Computed values

formula  space group  system  experimental value  theory  remark  result
Br6 Ge1 Na2 Sr1  No. 146  lattice parameters set to Na2SrSnBr6 values  -  DFT-HSE06  -  mean nearest-neighbor separation 2.910 Å; mean bond length between the Ge site and its 6 nearest neighbours 2.869 Å
Zn5S2Se3  Imm2  +2.4% uniaxial strain along [010], other dimensions held  -  MACE-MPA-0 (machine-learned potential)  -  strain energy per atom 4.141 meV atom⁻¹; uniaxial tensile stress (negative in compression) 2.424 GPa
ordered In0.5Ga0.5As0.5P0.5  No. 9  -  -  r2SCANh  -  theoretical band gap 1.4 eV
C4 Nb1 Si1 Ti2  No. 156  -  -  OFR2  -  volume 13 Å^3/atom
Nb5 Ta1  No. 12  -  -  PET-OMAD-S (machine-learned potential)  -  volume 18 Å^3/atom
Ag1 Br2 Cs1  No. 129  -  Ag1 Br2 Cs1 (Cmcm): volume 33.86 Å³/atom (diffraction)  mBEEF  -  volume 38 Å^3/atom
Ca1 I1 In1 S1  No. 160  -  -  DFT (LDA)  -  volume 29 Å^3/atom
Zr4AuCu  I422  -  -  DFT-r2SCAN  -  D(E) averaged from about 0.2 eV below to about 0.2 eV above E_F 1.246 states/eV per atom
CaPdSb2O6  R3  -  -  MACE-MPA-0 (machine-learned potential)  -  arithmetic mean of the Voigt and Reuss shear moduli 15.36 GPa; E_VRH 41.51 GPa; elastic constant C11 111.5 GPa; elastic constant C12 71.28 GPa; elastic constant C13 14.86 GPa; elastic constant C33 52.43 GPa
ordered Mg0.75Zn0.25Te  No. 121  -  -  AK13  -  ε_∞ (isotropic average) 4.819; polarization-averaged long-wavelength refractive index 2.195; birefringence Δn (n_e − n_o) 0.001
Al2B  P-3m1  on the lattice of Al2C  -  DFT (LDA)  -  softest optical mode frequency at q = 0 (negative if unstable) 284.6 cm⁻¹
Mo1 Pd1 V2  No. 123  -  -  DFT-PBEsol  -  incompressibility 219 GPa
ordered Sc0.5In0.25Al0.25N  No. 156  -  -  DFT-PBEsol  -  theoretical band gap 1.8 eV
B6 Nb2 Zn1  No. 191  -  -  PET-OMat-S (machine-learned potential)  -  ΔE_f -0.3 eV per atom
ilmenite cadmium metastannate  -  ε_biax = +2.4% in the (10-10) plane  -  DFT-PBEsol  -  strain energy per atom 9.003 meV atom⁻¹; avg. in-plane stress (+ = tension) 4.511 GPa
Mo1 O6 Ta3  No. 146  -  -  DFT-r2SCAN  without LO-TO splitting  highest optical phonon frequency at Γ 602 cm⁻¹